Within GGA-PBEsol, Ba₄RhAs [P1̄, No. 2] is found to have a lattice constant a of 4.570 Å, a lattice constant b of 8.037 Å, a density of 4.324 g/cm³, a mean distance to the nearest neighbour of 3.069 Å and a mean distance from As to its 6 nearest neighbours of 3.181 Å.

Cd substituting for V in tetragonal scheelite BiVO4 [I41/a] (1 in 4) was studied in r²SCAN, where its lattice constant a equals 5.153 Å, its lattice constant c equals 11.62 Å, its mean distance from the doped site to its 4 nearest neighbours equals 2.219 Å and its change in volume per atom equals 1.238 %.

Within r²SCAN, Zr₂Ti₂NbN₅ [R3m, No. 160] is found to have a lattice constant a of 3.118 Å and a lattice constant c of 38.33 Å.

Hf substituting for La in Mg6La2Si3 [P31m] (1 in 12) was studied in r²SCAN, where its lattice constant a equals 8.188 Å, its lattice constant c equals 4.332 Å and its change in volume per atom equals -1.107 %.

Within r²SCAN, KBiSeTe [R3m] is found to have a lattice constant a of 4.421 Å and a lattice constant c of 23.95 Å.

A N atom occupying an O lattice site in Hf₃ZrO [Pm3̄m, No. 221] (25% N) was studied in r²SCAN, where its lattice constant a equals 4.510 Å, its mean distance from the doped site to its 6 nearest neighbours equals 2.229 Å and its change in volume per atom equals 0.223 %.

A Co atom occupying a Sc lattice site in Sc₂C (discandium carbide) [P3̄m1, No. 164] (1 in 18) was studied in r²SCAN, where its lattice constant a equals 3.298 Å, its lattice constant c equals 5.665 Å, its mean distance from the doped site to its 3 nearest neighbours equals 2.018 Å and its change in volume per atom equals -1.437 %.

Within r²SCAN, a Sn atom occupying a Ge lattice site in Sc₅Ge₃ [P6₃/mcm, No. 193] (1 in 12) is found to have a lattice constant a of 7.976 Å, a lattice constant c of 5.920 Å, a mean distance from the doped site to its 11 nearest neighbours of 3.056 Å and a change in volume per atom of 1.376 %.

Within r²SCAN, Ge₄SiC [I4̄m2, No. 119] is found to have a lattice constant a of 3.715 Å and a lattice constant c of 15.96 Å.

A K atom occupying a Cs lattice site in Cs₂CdPb [Cmcm, No. 63] (6.25% K) was studied in HSE, where its lattice constant a equals 12.15 Å, its lattice constant b equals 8.986 Å, its lattice constant c equals 7.125 Å, its mean distance from the doped site to its 15 nearest neighbours equals 4.360 Å and its change in volume per atom equals -1.053 %.

An In atom occupying a Tl lattice site (site 2 of 2) in SrTl₂SnCl₆ [R3, No. 146] (1 in 8) was studied in GGA-PBEsol, where its lattice constant a equals 7.677 Å, its lattice constant c equals 18.92 Å, its mean distance from the doped site to its 6 nearest neighbours equals 3.150 Å and its change in volume per atom equals -0.118 %.

RbGaF₃ [P1, No. 1] was studied in HSE, where its lattice constant a equals 4.658 Å, its lattice constant b equals 6.870 Å and its lattice constant c equals 7.031 Å.

Within HSE, Ba₅SSe₄ [Immm, No. 71] is found to have a lattice constant a of 4.657 Å, a lattice constant b of 6.595 Å, a lattice constant c of 23.30 Å, a density of 4.801 g/cm³, a mean distance to the nearest neighbour of 3.275 Å and a shortest distance between two atoms of 3.234 Å.

Within r2SCAN+D3(BJ), HfTiS₃Se [Cm, No. 8] is found to have a lattice constant a of 13.32 Å, a lattice constant b of 3.557 Å and a lattice constant c of 12.31 Å.

Within r2SCAN+rVV10, a Bi atom occupying a Zr lattice site in ZrTiTe₄ [P2/m, No. 10] (1 in 4) is found to have a lattice constant a of 6.604 Å, a lattice constant b of 3.946 Å, a lattice constant c of 6.868 Å, a mean distance from the doped site to its 6 nearest neighbours of 3.059 Å and a change in volume per atom of 2.571 %.

La₂Y₂Sn₂O [I4/mmm, No. 139] was studied in r²SCAN, where its lattice constant a equals 4.688 Å, its lattice constant c equals 17.18 Å, its density equals 6.236 g/cm³, its mean distance to the nearest neighbour equals 2.785 Å and its mean distance from Sn to its 9 nearest neighbours equals 3.328 Å.

Ir substituting for Pt in Ti3Pt [Pm-3n] (12.5% Ir) was studied in r²SCAN, where its lattice constant a equals 5.019 Å, its mean distance from the doped site to its 12 nearest neighbours equals 2.788 Å and its change in volume per atom equals -0.183 %.

Within r²SCAN, TaNbW₂C₃ [R3m, No. 160] is found to have a lattice constant a of 3.079 Å and a lattice constant c of 30.17 Å.

Ni₉Al₃C [P4/mmm, No. 123] was studied in r²SCAN, where its lattice constant a equals 3.671 Å and its lattice constant c equals 10.39 Å.

A Ti atom occupying a vanadium lattice site (site 1 of 2) in TaV₃Mo₄ [Pmmm, No. 47] (1 in 12) was studied in r²SCAN, where its lattice constant a equals 3.117 Å, its lattice constant b equals 4.417 Å, its lattice constant c equals 8.717 Å, its mean distance from the doped site to its 8 nearest neighbours equals 2.688 Å and its change in volume per atom equals 0.554 %.

Within HSE, Co₂V₂O₇ (cobalt(II) pyrovanadate) [C2/m, No. 12] is found to have a lattice constant a of 6.471 Å, a lattice constant b of 8.526 Å, a lattice constant c of 4.935 Å, a density of 4.152 g/cm³, a mean distance to the nearest neighbour of 1.766 Å and a β of the conventional cell of 103.0 °.

cryolite-type sodium hexafluoroscandate was studied in HSE, where its lattice constant a equals 5.601 Å, its lattice constant b equals 5.815 Å, its lattice constant c equals 9.827 Å, its density equals 2.847 g/cm³, its mean distance to the nearest neighbour equals 2.094 Å and its β of the conventional cell equals 123.8 °. Experimentally, it has a = 5.602 Å (diffraction, on the paper's own axes) and a density of 2.87 g/cm³ (β, X-ray density, X-ray diffraction).

Within r2SCAN+D3(BJ), Zr₃S₂Se₄ [P3m1, No. 156] is found to have a lattice constant a of 3.748 Å and a lattice constant c of 18.20 Å.

Within r²SCAN, an In atom occupying a Pd lattice site (11-fold site) in Ca₂Pd₆Ga [C2/m, No. 12] (1 in 24) is found to have a lattice constant a of 9.710 Å, a lattice constant b of 5.690 Å, a lattice constant c of 6.164 Å, a mean distance from the doped site to its nearest neighbour of 2.667 Å and a change in volume per atom of 1.372 %.

A W atom occupying a Zr lattice site in ZrSiO₄ (zirconium(IV) silicate) [I4₁/amd, No. 141] (1 in 8) was studied in r²SCAN, where its lattice constant a equals 6.607 Å, its lattice constant c equals 5.988 Å, its mean distance from the doped site to its 8 nearest neighbours equals 2.179 Å and its change in volume per atom equals -0.524 %.

Within r²SCAN, a La atom occupying a Sc lattice site (13-fold site) in Sc₅P₄O [I4, No. 79] (1 in 15) is found to have a lattice constant a of 8.342 Å, a lattice constant c of 5.260 Å, a mean distance from the doped site to its nearest neighbour of 2.490 Å and a change in volume per atom of 4.238 %.

A Sb atom occupying a Ge lattice site (next to 4 Ge) in GeSi₂ [P3̄m1, No. 164] (1 in 16) was studied in r²SCAN, where its lattice constant a equals 3.894 Å, its lattice constant c equals 19.38 Å, its mean distance from the doped site to its 4 nearest neighbours equals 2.599 Å and its change in volume per atom equals 1.174 %.

A Cu atom occupying an Al lattice site (11-fold site) in Ni₆ZnAl₈ [R3̄, No. 148] (1 in 16) was studied in r²SCAN, where its lattice constant a equals 6.920 Å, its lattice constant c equals 14.61 Å, its mean distance from the doped site to its 11 nearest neighbours equals 2.629 Å and its change in volume per atom equals -0.518 %.

A Sb atom occupying a Ni lattice site in CdI2-type nickel(IV) oxide (1 in 9) was studied in r2SCAN+D3(BJ), where its lattice constant a equals 2.826 Å, its mean distance from the doped site to its 6 nearest neighbours equals 1.986 Å and its change in volume per atom equals 3.580 %.

Within HSE, a P atom occupying an O lattice site (site 4 of 4) in LiInW₂O₈ (lithium indium double tungstate) [C2/c, No. 15] (1 in 32) is found to have a lattice constant a of 9.715 Å, a lattice constant b of 11.79 Å, a lattice constant c of 4.996 Å, a mean distance from the doped site to its 3 nearest neighbours of 2.409 Å and a change in volume per atom of 2.655 %.

Within r²SCAN, a Si atom occupying an As lattice site in 2H-indium monoarsenide (12.5% Si) is found to have a lattice constant a of 4.295 Å, a lattice constant c of 7.096 Å, a mean distance from the doped site to its 4 nearest neighbours of 2.579 Å and a change in volume per atom of -0.402 %.

A (110)-cut slab of ZrRhCuIn (about 9 Å thick) was studied in GGA-PBEsol, where its lattice constant a equals 4.531 Å, its lattice constant b equals 6.408 Å, its mean distance to the nearest neighbour equals 2.672 Å and its height between the outermost atoms equals 7.039 Å.